With PBEsol, we obtain for orthorhombic Ti₂ZrHfO₈ in Pmmm, No. 47 a volume per atom of 11 Å³ per atom.
Calculations on monoclinic Ga₃InO₆ in Cm, No. 8 with MACE-MPA-0 (machine-learned potential) yield a volume per atom of 12 Å³ per atom.
With MACE-MPA-0+D3(BJ) (machine-learned potential), we obtain for monoclinic BiAsN₂F₂ in C2/c, No. 15 a volume per atom of 16 Å³ per atom.
With SevenNet-0 (machine-learned potential), we obtain for triclinic AlScGa₄In₂O₁₂ in P1, No. 1 a volume per atom of 12 Å³ per atom.
With MACE-MPA-0 (machine-learned potential), we obtain for orthorhombic Sn₄SiGe₃O₁₆ in Immm, No. 71 a volume per atom of 11 Å³ per atom.
With PBE+D3(BJ), we obtain for orthorhombic SnO in Pmn2₁, No. 31 a volume per atom of 19 Å³ per atom. Experimentally, SnO (P4/nmm) has a volume of 17.46 Å³/atom (diffraction).
Calculations on monoclinic Pt₂Ni₂GeSi₃ in Pm, No. 6 with PBE yield a volume per atom of 14 Å³ per atom.
With rev-vdW-DF2, we obtain for orthorhombic Cr₂O₅ in Pmmn, No. 59 (remark: doubtful) a volume per atom of 13 Å³ per atom.
With MACE-MPA-0 (machine-learned potential), we obtain for monoclinic SbPO₄ in P2₁/m, No. 11 (remark: doubtful) a volume per atom of 15 Å³ per atom.
With PBE, we obtain for fluorite CdF₂ in Fm3̄m, No. 225 a volume per atom of 14 Å³ per atom. When it is measured, the volume is 13.03 Å³/atom (diffraction).
Calculations on monoclinic VHfS₄ in P2/m, No. 10 with PBE+D3(BJ) yield a volume per atom of 19 Å³ per atom.
Calculations on PtGeO3 in Cc with PBEsol yield a volume per atom of 12 Å³ per atom.